First-principles data

[DFT-HSE06] potassium vanadium chloride (KVCl6) (space group F-43m, no. 216) (remark: doubtful): hole effective mass (harmonic mean over directions) = 1.866 m0
[HSE12s] Co1 Fe4 Mn1 Ni2 Pt4 (space group P4mm, no. 99): magnetic moment per atom = 1.92 μB/atom
[rMS-RPBEl] V6IrCo intermetallic (space group I4/mmm, no. 139) (remark: doubtful: it includes the strain energy of another functional's geometry): E_form = -0.28 eV/atom
[DFT-PBEsol] platinum germanide (Pt3Ge) (space group I4/mcm, no. 140), at 9 gigapascals: V/N = 14.5 A^3/atom
[DFT-r2SCAN] MgTiN2 (space group Pnma): E_form = -1.58 eV/atom
[SevenNet-0 (machine-learned potential)] calcium nickel copper boride (CaNi3CuB) (space group P6/mmm, no. 191): K0 = 122 GPa
[DFT (LDA)] ZrSn2SSe5 (space group P3m1): conduction-band effective mass = 0.41 m0
[DFT-r2SCAN] NbC (niobium carbide) (space group P-6m2, no. 187): D(E) averaged from about 0.2 eV below to about 0.2 eV above EF = 0.791 states/eV per atom, mean magnitude of the group velocity on the Fermi surface = 3.701 10⁵ m/s, Voigt–Reuss–Hill shear modulus = 96.59 GPa, Young's modulus (Voigt–Reuss–Hill average) = 259.8 GPa, elastic constant C11 = 474.4 GPa, elastic constant C12 = 165.9 GPa; vs experiment: NbC (B1, Fm-3m): shear modulus 188 GPa (300 K); NbC (Fm-3m): Young's modulus 580 GPa
[DFT-r2SCAN] Pd10 S7 Se1 (space group P1, no. 1), +2% strain along [010], no Poisson relaxation: average nearest-neighbor distance ⟨dNN⟩ = 2.362 Å, minimum first-shell coordination distance d_min of Pd = 2.331 Å, longest Pd–neighbour distance in the first coordination sphere = 2.754 Å
[DFT-PBEsol] VMoCu14 (space group Imm2): V/N = 11.8 A^3/atom
[vdW-DF2] CoAu2CuIn2 intermetallic (space group P3m1, no. 156): D(E) averaged from about 0.2 eV below to about 0.2 eV above EF = 0.627 states/eV per atom, spin polarization near EF = -37.52 %, largest local magnetic moment (spin contribution) = 0.630 μ_B
[DFT-r2SCAN] L12 Pt3Ag (space group Pm-3m, no. 221), uniaxial strain ∥ [110]: +1%: V/N = 15.7 A^3/atom; vs experiment: unstrained Pt3Ag (Pm-3m): volume 14.83 Å³/atom (diffraction)
[B1WC] CsScMnI6 (space group P312), +1.5% biaxial strain in the (0001) plane: largest local magnetic moment (spin contribution) = 4.466 μ_B
[HSE12s] LiVPtZn intermetallic (space group F-43m, no. 216): V/N = 13.3 A^3/atom
[DFT (LDA)] La2AsSe (space group C2/c): D(E) averaged from about 0.4 eV below to about 0.4 eV above EF = 0.447 states/eV per atom
[DFT-HSE06] cesium lithium indium chloride (Cs2LiInCl6) (space group Fm-3m, no. 225): V/N = 28.1 A^3/atom; vs experiment: Cs2LiInCl6 (R-3m): volume 28.02 Å³/atom (diffraction)
[PET-OMat-S (machine-learned potential)] Al1 As1 S4 (space group I-4, no. 82): Voigt–Reuss–Hill shear modulus = 9.21 GPa, Young's modulus (Voigt–Reuss–Hill average) = 22.90 GPa, elastic constant C11 = 30.30 GPa, elastic constant C12 = -2.13 GPa, elastic constant C13 = 18.14 GPa, elastic constant C33 = 30.02 GPa
[DFT (LDA)] barium strontium cadmium telluride (Ba2SrCdTe4) (space group P2/m, no. 10): V/N = 35.6 A^3/atom
[DFT-r2SCAN] MnSnCl6 (space group P312) (remark: not the ground state): elastic constant C44 = 20.07 GPa, largest local magnetic moment (spin contribution) = 4.412 μ_B, Voigt-Reuss-Hill Poisson ratio ν_VRH = 0.281, longitudinal wave velocity of the polycrystalline aggregate = 4.328 km s⁻¹, shear sound speed (polycrystalline) = 2.388 km s⁻¹, θD from the mean sound velocity = 276.5 K
[DFT-HSE06] hafnium tantalum chromium nitride (Hf3Ta2CrN6) (space group P3m1, no. 156) (remark: doubtful: it includes the strain energy of another functional's geometry): E_form = -1.34 eV/atom
[DFT-r2SCAN] Ge1 Pd4 Pt4 Si3 (space group I4mm, no. 107): V/N = 15.3 A^3/atom
[DFT-r2SCAN] AuAgIn2 intermetallic (space group P3m1, no. 156), at 2 gigapascals: cell parameter a = 3.155 Å, unit-cell edge length c = 9.569 Å, volumetric mass density = 10.76 g/cm3, average nearest-neighbor distance ⟨dNN⟩ = 2.890 Å, minimum first-shell coordination distance d_min of In = 2.908 Å, longest In–neighbour distance in the first coordination sphere = 3.323 Å
[DFT (LDA)] TaP (tantalum phosphide) (space group P-6m2, no. 187) (remark: doubtful: it includes the strain energy of another functional's geometry): total-energy difference E − E_I41md = 5.20 meV atom⁻¹
[PET-MAD-S 1.6 (machine-learned potential)] beryllium cadmium telluride (BeCd5Te6) (space group P3m1, no. 156), +2.4% (11-20) biaxial strain: V/N = 33.9 A^3/atom